When Ir2Zr (Fd-3m) is measured, the volume is 16.61 Å³/atom (diffraction). When cubic Laves phase Ir2Zr is calculated with DFT (r2SCAN), the average volume per atom is 16.8 Å³/atom.